K3Cu(CN)4 (R3c): theory against experiment

Density
- calculated, r2SCAN+rVV10: 2.15 g/cm³
- calculated, DFT-r2SCAN: 2.07 g/cm³
- measured: 2.03 g/cm³

Highest zone-center phonon (calculated without LO-TO splitting)
- calculated, r2SCAN+D3(BJ)-ATM: 2148 cm⁻¹
- calculated, DFT-PBEsol: 2100 cm⁻¹
- calculated, DFT-r2SCAN: 2145 cm⁻¹
- measured: 2094 cm⁻¹ (polarized infrared spectroscopy)